Computed values

Q: What does r2SCAN meta-GGA give for sodium neptunium nitride (NaNpN2) [No. 12]?
A: The largest spin moment within a sphere is 1.69 μB.

Q: What does r2SCAN meta-GGA give for thallium lead ruthenium fluoride (Tl2PbRuF8) [No. 10]?
A: The largest spin moment within a sphere is 1.13 μB.

Q: What does r2SCAN meta-GGA give for CrCu5Ga2 [P4/mmm]?
A: The largest spin moment within a sphere is 3.33 μB.

Q: What does r2SCAN meta-GGA give for barium platinum rhodium oxide (BaPtRhO6) [No. 149]?
A: The largest spin moment within a sphere is 0.90 μB.

Q: What does r2SCAN meta-GGA give for ytterbium ruthenium germanide (YbRu2Ge2) [No. 139]?
A: The largest spin moment within a sphere is 0.31 μB.
Experiment gives it an ordered moment of 2.9 μB (for Yb, 1.9 K, neutron powder diffraction).

Q: What does r2SCAN meta-GGA give for the V-Rh-Ga compound V2RhGa [No. 123]?
A: The largest spin moment within a sphere is 1.12 μB, the mean spin splitting in the top 1 eV of filled states is 0.183 eV, the mean spin splitting in the bottom 1 eV of empty states is 0.16 eV and the largest spin polarisation of a current is 5 %.

Q: What does r2SCAN+U give for strontium indium neptunium oxide (Sr2InNpO6) [No. 14]?
A: The largest spin moment within a sphere is 1.83 μB and the best other order less best altermagnet is -1.3 meV per magnetic atom.

Q: What does r2SCAN meta-GGA give for La8FeIn2 [C2/m]?
A: The largest spin moment within a sphere is 1.81 μB.